tetragonal MnCo3Fe2 [P4mm, No. 99] by r²SCAN => volume 12 Å3/atom
orthorhombic MgHgCd2S4 [Pmm2, No. 25] by HSE => volume 25 Å3/atom
hexagonal NiPdAs [P-62m, No. 189] by LDA => volume 13 Å3/atom
tetragonal NbSiAs [P4/nmm, No. 129], -1% biaxial strain in the (110) plane by r²SCAN+rVV10 => volume 16 Å3/atom; vs experiment: unstrained NbSiAs (P4/nmm): volume = 16.04 Å³/atom (diffraction)
orthorhombic SrBaO4 [Pmmm, No. 47], 1 + 1 superlattice by GGA-PBEsol => volume 16 Å3/atom
Rb2AsAgCl6 [Fm-3m] by HSE => volume 28 Å3/atom
Au2HgSnS3Te [Cm] by PET-MAD-S 1.6 (machine-learned potential) => volume 27 Å3/atom
cubic Ir7Fe [Fm-3m, No. 225], at 15 GPa by HSE (remark: not the ground state) => volume 13 Å3/atom
tetragonal GaPd6Y [P4/mmm, No. 123] by MACE-MPA-0 (machine-learned potential) => volume 17 Å3/atom
1T-TiS2 by HSE06+D3(BJ) => volume 18 Å3/atom; vs experiment: volume = 19.14 Å³/atom (diffraction)
rhombohedral BiZnBaBr [R-3m, No. 166] by optB88-vdW => volume 34 Å3/atom
monoclinic PtSnZrS6 [Cm, No. 8] by r²SCAN+D3(BJ) => volume 21 Å3/atom
monoclinic HfBaSbP [Cm, No. 8] by GGA-PBEsol => volume 27 Å3/atom
orthorhombic Ga2Al3CuO8 [Imm2, No. 44] by PBEsol+D3(BJ) => volume 10 Å3/atom
tetragonal Nb3Ti3C4N2 [P4mm, No. 99] by GGA-PBEsol => volume 10 Å3/atom
trigonal K6O2S [P-31m, No. 162], at 6 GPa by GGA-PBEsol => volume 23 Å3/atom
delafossite CoPtO2, +1.5% biaxial strain in the (10-10) plane by r²SCAN+SOC => volume 10 Å3/atom
CdZn3S3Se [Pmm2] by GGA-PBEsol => volume 21 Å3/atom
trigonal GaRbSbH [P3m1, No. 156] by r²SCAN+D3(BJ) => volume 26 Å3/atom
rhombohedral Pt3NiCa2 [R-3m, No. 166] by HSE => volume 18 Å3/atom
trigonal Ga2Au2ScSr [P-3m1, No. 164] by HSE => volume 22 Å3/atom
tetragonal Ga4Sr [I4/mmm, No. 139] by GGA-PBEsol => volume 21 Å3/atom; vs experiment: volume = 21.22 Å³/atom (120 K, diffraction)
ScCo2Pb [Fm-3m] by GGA-PBEsol => volume 15 Å3/atom
tetragonal Sn3Si7 [I-4m2, No. 119], -0.5% biaxial strain in the (001) plane by GGA-PBEsol => volume 24 Å3/atom
orthorhombic Mg3SrBaO5 [Imm2, No. 44] by GGA-PBEsol => volume 13 Å3/atom
trigonal AlGa3N4 [P3m1, No. 156] by vdW-DF3-opt2 => volume 11 Å3/atom
monoclinic Hg4Be2TeSe5 [Cm, No. 8] by GGA-PBEsol => volume 25 Å3/atom
orthorhombic Ni3Co3Nb2 [C222, No. 21] by LDA => volume 12 Å3/atom
rhombohedral Au3In2Sb5 [R3m, No. 160] by r²SCAN => volume 31 Å3/atom
NbRh2Hg [I4/mmm] by LDA => volume 15 Å3/atom
L12 TiPd3 [Pm-3m], +2% biaxial strain in the (001) plane by r²SCAN => volume 15 Å3/atom; vs experiment: unstrained TiPd3 (Pm-3m): volume = 13.94 Å³/atom (diffraction)
rhombohedral GaCu3Zr2 [R-3m, No. 166] by r²SCAN => volume 16 Å3/atom